First-principles data

Calculations on TaTiGe2 (P2/m) with HSE yield a volume of 16.3 Å³/atom.
Calculations on Ca2ZnSSe2 (Cmc21) with WC (remark: doubtful: it includes the strain energy of another functional's geometry) yield a formation energy of -1.49 eV/atom.
Calculations on Mo4ZnGeC2 (P-6m2, No. 187) with r²SCAN yield a resistivity at 300 K of 37.9 μΩ cm.
Calculations on InGa5Se5S (Cm, No. 8) (3 GPa) with r2SCAN+D3(BJ) yield a computed band gap of 1.24 eV.
Calculations on Sc3Sn (P63/mmc, No. 194) with r²SCAN yield a volume of 22.8 Å³/atom.
With HSE, we obtain for Ni2PtPd (P4/mmm) (remark: without LO-TO splitting) a highest zone-center phonon of 236 cm-1.
With DFT-LDA, we obtain for SrCdO2 (Pnma, No. 62) a hole mass (harmonic mean over directions) of 1.420 m_e.
Calculations on SnGe3S8 (C2) with GGA-PBEsol yield a static dielectric constant of 9.4.
Calculations on V6CO2 (P-31m) (on the lattice of Ti6CO2) with MS1 yield a density of states within about 0.2 eV of the Fermi level of 0.861 states/eV per atom.
With PET-OMAD-S (machine-learned potential), we obtain for Sc3MgGa2 (P4/mmm, No. 123) a volume of 19.5 Å³/atom.
With r²SCAN, we obtain for Fe8Co2AlSn (I4/mmm, No. 139) a magnetic moment of 2.03 μB/atom.
With DFT-LDA, we obtain for PbO (Pnma) (-3% biaxial strain in the (100) plane, other dimensions held) a computed band gap of 1.48 eV. In experiments on unstrained PbO (tetragonal alpha-PbO, P4/nmm), the band gap is 1.9 eV (optical measurement).
Calculations on Hf2Ge (I4/mcm, No. 140) (uniaxial strain ∥ [100]: +4.5%, transverse dimensions constant) with r²SCAN (remark: doubtful) yield a density of states within about 0.2 eV of the Fermi level of 0.309 states/eV per atom.
With r²SCAN, we obtain for HfMnIrRh (F-43m, No. 216) a lowest optical phonon at the zone centre (negative if imaginary) of 153.6 cm⁻¹.
With PET-MAD-S 1.6 (machine-learned potential), we obtain for RbLi2InCl6 (R-3, No. 148) a bulk modulus of 17 GPa.
With mBEEF, we obtain for RbScC2S4O2 (P-1, No. 2) (remark: doubtful: it includes the strain energy of another functional's geometry) an energy of mixing from RbScC2O6 and RbScC2S6 in the R-3 structure of 5.939 meV/atom.
Calculations on Sr2MnSeO6 (I4/m, No. 87) with PET-OMat-S (machine-learned potential) (remark: not the ground state; without LO-TO splitting) yield a highest zone-center phonon of 553 cm-1.
Calculations on Ag5Sn (R32) (+3.6% biaxial strain in the (10-10) plane) with PET-OMAD-S (machine-learned potential) (remark: without LO-TO splitting) yield a highest zone-center phonon of 142 cm-1.
Calculations on BF2 (P21/c, No. 14) (4 GPa) with r2SCAN+D3(BJ) yield a lattice constant a of 4.426 Å, a lattice constant b of 5.920 Å, a lattice constant c of 6.172 Å, a density of 2.510 g/cm³, a mean distance to the nearest neighbour of 1.320 Å and a shortest distance from F to its first shell of neighbours of 1.317 Å. In the lab, BF2 (P21/c) shows a = 4.826 Å (single crystal, single-crystal X-ray diffraction, on the paper's own axes). In the lab, BF2 (monoclinic, P21/c) at ambient pressure shows a density of 1.92 g/cm³ (calculated from unit cell).
Calculations on K3Sr3P2Sb (P-62m, No. 189) with GGA-PBEsol yield a bulk modulus of 29 GPa.
With r²SCAN, we obtain for V2MoO8 (Cmm2, No. 35) a volume of 13.1 Å³/atom. In the lab, it shows a volume of 13.18 Å³/atom (diffraction).
With WC, we obtain for BaPdTe2 (I-4m2, No. 119) a lowest optical phonon at the zone centre (negative if imaginary) of 33.76 cm⁻¹.
Calculations on CaO (calcia) ((111) in-plane biaxial strain of +0.8%) with N12 yield a computed band gap of 3.62 eV. In experiments on unstrained CaO (Fm-3m), the band gap is 7.0 eV.
Calculations on NbRhGe (F-43m, No. 216) with GGA-PBEsol yield a bulk modulus of 192 GPa.
With HSE, we obtain for LuLi2GaS4 (I-4, No. 82) a lowest optical phonon at the zone centre (negative if imaginary) of 92.43 cm⁻¹.
With r²SCAN, we obtain for BaC2 (C2/m) (on the lattice of CaC2) (remark: doubtful: a control may not isolate what it is meant to, or may not be quite as described) a lowest optical phonon at the zone centre (negative if imaginary) of 39.43 cm⁻¹ and a mean electronic relative permittivity of 5.319.
With GGA-PBEsol, we obtain for Sc2Si2S7 (C2/m, No. 12) a computed smallest direct gap of 1.660 eV.
Calculations on Y2Co2Te (P-6m2, No. 187) with MACE-MPA-0 (machine-learned potential) (remark: without LO-TO splitting) yield a highest zone-center phonon of 181 cm-1.
With PBEsol+D3(BJ), we obtain for BaMgTe2 (R3m, No. 160) an elastic constant C13 of 29.37 GPa, an elastic constant C33 of 95.18 GPa, an elastic constant C44 of 30.20 GPa, a Poisson's ratio (Hill average) of 0.281, a longitudinal speed of sound in a polycrystal of 3.714 km/s and a transverse speed of sound in a polycrystal of 2.051 km/s.
With DFT-LDA, we obtain for ZrV2N (P4/nmm) (remark: doubtful: it includes the strain energy of another functional's geometry) a formation energy of -1.05 eV/atom.
With r2SCAN+D3(BJ), we obtain for Mg2CaI6 (C2/m) a volume of 36.6 Å³/atom.
Calculations on YCuOS (P4/nmm, No. 129) (5 GPa) with HSE (remark: without LO-TO splitting) yield a highest zone-center phonon of 573 cm-1.